{"formula": "LiCaRuGa3", "sg": "R3m", "xc": "HISS+SOC", "volume [Å³/atom]": 17}
{"formula": "ThNCl", "sg": "P4/nmm, tetragonal", "xc": "GGA-PBEsol", "volume [Å³/atom]": 19}
{"formula": "Cu3Sn", "sg": "Pm-3m, cubic", "xc": "rev-vdW-DF2", "volume [Å³/atom]": 14, "experimental value": "Cu3Sn (Cmcm): volume = 14.29 Å³/atom (293 K, diffraction)"}
{"formula": "Y2HfGa5", "sg": "I4mm, tetragonal", "xc": "PET-OMat-S (machine-learned potential)", "volume [Å³/atom]": 20}
{"formula": "ordered Sr0.5Ca0.5RuSi0.5Ge0.5", "sg": "P4mm, tetragonal", "xc": "GGA-PBEsol", "volume [Å³/atom]": 21}
{"formula": "rock-salt PbSe", "sg": "Fm-3m, cubic", "case": "-0.5% biaxial strain parallel to (110)", "xc": "rev-vdW-DF2", "volume [Å³/atom]": 29, "experimental value": "unstrained PbSe (Fm-3m): volume = 28.45 Å³/atom (120 K, diffraction)"}
{"formula": "Nb2TaMo3", "sg": "P2/m, monoclinic", "xc": "SevenNet-0 (machine-learned potential)", "volume [Å³/atom]": 17}
{"formula": "V2AsC", "sg": "P63/mmc, hexagonal", "xc": "GGA-PBEsol", "volume [Å³/atom]": 12}
{"formula": "HgTe", "sg": "P42/mnm, tetragonal", "case": "+1% biaxial strain parallel to (001)", "xc": "GGA-PBEsol", "volume [Å³/atom]": 37, "experimental value": "unstrained HgTe (F-43m): volume = 33.50 Å³/atom (diffraction)"}
{"formula": "CsSnBr3", "sg": "I4/mcm, tetragonal", "xc": "HSE", "volume [Å³/atom]": 40}
{"formula": "AlB2-type NbB2", "sg": "P6/mmm, hexagonal", "xc": "GGA-PBEsol", "volume [Å³/atom]": 9}
{"formula": "ZrPdPt7", "sg": "Fmm2", "xc": "EAM (force field)", "volume [Å³/atom]": 16}
{"formula": "VMo2CrO6", "sg": "R3, rhombohedral", "xc": "r²SCAN", "volume [Å³/atom]": 10}
{"formula": "MoN", "sg": "P63/mmc", "case": "+1% uniaxial strain along [0001]", "xc": "GGA-PBEsol", "volume [Å³/atom]": 10, "experimental value": "unstrained MoN (P63mc): volume = 10.01 Å³/atom (diffraction)"}
{"formula": "NbTaSi2C4", "sg": "P3m1", "case": "-1.6% uniaxial strain along [11-20]", "xc": "r²SCAN", "volume [Å³/atom]": 12}
{"formula": "GeO2", "sg": "Ima2", "xc": "r²SCAN+D3(BJ)", "volume [Å³/atom]": 19, "experimental value": "GeO2 (P42/mnm): volume = 9.20 Å³/atom (diffraction)"}
{"formula": "MoRhCu2", "sg": "P4/mmm, tetragonal", "xc": "SG4", "volume [Å³/atom]": 13}
{"formula": "Y3Ru2Ni", "sg": "P4/mmm", "case": "+2% biaxial strain in the (110) plane", "xc": "r²SCAN", "volume [Å³/atom]": 20}
{"formula": "RbLiHfF6", "sg": "P312", "xc": "HSE", "volume [Å³/atom]": 17}
{"formula": "Cu3O", "sg": "P-31m, trigonal", "xc": "AM05", "volume [Å³/atom]": 11}
{"formula": "LaZnSi3", "sg": "I-4m2, tetragonal", "xc": "GGA-PBEsol", "volume [Å³/atom]": 18}
{"formula": "Al5InAs6", "sg": "P-31m, trigonal", "case": "-1% axial strain in the [1-100] direction", "xc": "LDA", "volume [Å³/atom]": 19}
{"formula": "Mg4BeSe2Te3", "sg": "Imm2", "xc": "r²SCAN", "volume [Å³/atom]": 28}
{"formula": "CaCuMgSi2", "sg": "I-4m2", "xc": "r²SCAN", "volume [Å³/atom]": 18}
{"formula": "Cs2Rb2AuIBr2", "sg": "Cmmm", "xc": "r²SCAN", "volume [Å³/atom]": 48}
{"formula": "Cu5In", "sg": "P-62m, hexagonal", "xc": "SevenNet-0 (machine-learned potential)", "volume [Å³/atom]": 14}
{"formula": "LiCdP", "sg": "P63mc", "xc": "PET-OMAD-S (machine-learned potential)", "volume [Å³/atom]": 18}
{"formula": "HfPtNiZn", "sg": "F-43m, cubic", "case": "-1% biaxial strain parallel to (111)", "xc": "MS-B86bl", "volume [Å³/atom]": 15}
{"formula": "HgZn2Se3", "sg": "Cc", "xc": "r²SCAN", "volume [Å³/atom]": 25}
{"formula": "Nb3Rh", "sg": "Fm-3m, cubic", "xc": "MS2", "volume [Å³/atom]": 17, "experimental value": "Nb3Rh (Pm-3n): volume = 16.73 Å³/atom (diffraction)"}
{"formula": "Sr4Te3", "sg": "R-3m", "case": "at 1 GPa", "xc": "r²SCAN", "volume [Å³/atom]": 40}
{"formula": "FrRb3Se2", "sg": "P-4m2, tetragonal", "xc": "HSE03", "volume [Å³/atom]": 46}